Computed values

crystal  symmetry  case  observed  functional  remark  result
rhombohedral Hf1 N5 Ti2 V2  R3m  -  -  MACE-MPA-0 (machine-learned potential)  -  volume 9.7 Å³ per atom
orthorhombic HfSiO4 (hafnium orthosilicate)  Cmmm  -  HfSiO4 (amorphous): band gap = 6.0 eV  GW (G0W0@PBE)  -  calculated bandgap 3.67 eV
clinopyroxene calcium magnesium disilicate  -  -1% biaxial strain in the (001) plane  -  PBEsol  -  electron effective mass m* 0.43 m_e
monoclinic Al1 Ga1 O3  Cm  -  -  SevenNet-0 (machine-learned potential)  -  volume 10.3 Å³ per atom
trigonal O9 Sr3 Ti1 V2  P-3m1  -  -  PBE+U  -  E_f -3.09 eV atom⁻¹
orthorhombic Ni1 O4 Sm1 Sr1  Cmcm  -  -  PBE+U  -  E_f -2.63 eV atom⁻¹
Au2In  P63/mmc  -  -  PBEsol  -  mean density of states in a window of roughly ±0.2 eV centred on E_F 0.283 states/eV per atom
trigonal As2 Cd2 Sr1  P-3m1  -  -  LDA  -  minimum optical phonon frequency ω_min at the Γ point (imaginary modes negative) 65.34 cm^-1
ScNiO3  P4mm  on the lattice of ScFeO3  -  LDA  -  calculated bandgap 0.00 eV
cubic PbHfO3 (lead hafnium oxide)  Pm-3m  on the lattice of PbTiO3  -  RPBE  -  direction-averaged hole mass m_h (harmonic mean) 0.430 m_e
μ-Nb7Co6  -  +0.5% uniaxial strain along [0001]  -  PBEsol  -  mean density of states in a window of roughly ±0.4 eV centred on E_F 1.074 states/eV per atom; strain energy E_s 0.302 meV atom⁻¹; uniaxial tensile stress (negative in compression) 1.458 GPa
rhombohedral ordered Mg0.5Zn0.5O  R-3m  +2.4% biaxial strain in the (0001) plane  -  PBEsol  -  perpendicular strain ε_⊥ along the (0001) normal -1.487 %
Ga4Al2N3P3  P3m1  at 9 GPa  -  PBEsol  -  a 3.413 Å; unit-cell edge length c 17.04 Å; density 4.518 g/cm^3; mean nearest-neighbour distance 2.054 Å; distance from aluminum to the closest atom in its first coordination shell 2.014 Å; longest Al–neighbour distance in the first coordination sphere 2.291 Å
MgZn2O3  Cm  +1% uniaxial strain along [010]  -  MACE-MPA-0 (machine-learned potential)  -  volume 12.3 Å³ per atom
trigonal ordered AlSe0.75S0.25  P3m1  -1% biaxial strain in the (0001) plane  -  LDA  -  volume 22.9 Å³ per atom
trigonal ordered HfS1.5Se0.5  P3m1  at 2 GPa  -  PBE+D3(BJ)  -  a 3.599 Å; unit-cell edge length c 11.33 Å; density 6.953 g/cm^3; mean nearest-neighbour distance 2.550 Å; distance from sulfur to the closest atom in its first coordination shell 2.522 Å; longest S–neighbour distance in the first coordination sphere 2.536 Å
C14 TiCr2  P63/mmc  -  -  r²SCAN  -  E_f 0.10 eV atom⁻¹
monoclinic ordered GeS0.25Se0.5Te0.25  Pm  -  -  rev-vdW-DF2  -  a 4.477 Å; unit-cell edge length b 3.917 Å; unit-cell edge length c 10.99 Å; density 5.239 g/cm^3; mean nearest-neighbour distance 2.563 Å; β (conventional cell) 90.69 deg
lithium niobite (LiNbO2)  -  +2% biaxial strain in the (11-20) plane  -  PET-MAD-S 1.6 (machine-learned potential)  -  strain energy E_s 6.933 meV atom⁻¹; mean in-plane stress σ_∥ (positive = tensile) 5.553 GPa
monoclinic Mo1 Pt1 Se4  C2/m  -  -  r2SCAN+rVV10  -  ⟨d_NN⟩ (Mo site, 6-fold coordination) 2.543 Å
spinel zinc cobaltite  -  -  -  PBE+U  -  E_f -1.53 eV atom⁻¹
rhombohedral In1 O3 Sc1  R3c  -4.5% biaxial strain in the (0001) plane, other dimensions held  -  PBE  -  mean nearest-neighbour distance 2.020 Å; distance from scandium to the closest atom in its first coordination shell 2.006 Å; longest Sc–neighbour distance in the first coordination sphere 2.152 Å
Ir11Ni  P-6m2  +2.4% uniaxial strain along [1-100]  -  LDA  -  mean density of states in a window of roughly ±0.4 eV centred on E_F 1.339 states/eV per atom
Pb5SSe2Te2  R3m  +1.2% biaxial strain in the (0001) plane  -  LAK  -  electron effective mass m* 0.17 m_e
B1 neodymium monoselenide  -  -  -  MACE-MPA-0 (machine-learned potential)  -  bulk modulus K 68 GPa
tetragonal Co2 Fe3 Ni7  P-4m2  +2.4% biaxial strain in the (001) plane, other dimensions held  -  PW91  -  magnetization M 1.36 μB per atom
2H delafossite copper(I) gallium oxide  -  -  CuGaO2 (Pna21): band gap = 1.47 eV (powder, diffuse reflectance absorption edge)  HSE06  -  calculated bandgap 2.43 eV
monoclinic Al3 Co1 O8 Sr2  P21  -  -  PBE+U  -  magnetization M 0.29 μB per atom
Pb3F5I  Cmc21  +1.2% shear strain between [010] and [100]  -  r²SCAN  -  calculated bandgap 3.49 eV
cubic Ag2 In1 Mg1  Fm-3m  on the lattice of MgAg2Cd  -  PBE  -  bulk modulus K 77 GPa
grattarolaite (Fe3PO7)  -  -2.25% biaxial strain in the (0001) plane, other dimensions held  unstrained Fe3PO7 (rhombohedral, non-centrosymmetric, R3m): ordered moment = 4.3 μB (powder, for Fe)  PBE  not the ground state  largest on-site spin moment 3.957 Bohr magnetons
T′-praseodymium cuprate  I4/mmm  +1.6% biaxial strain in the (001) plane  -  PBE  -  perpendicular strain ε_⊥ along the (001) normal -0.816 %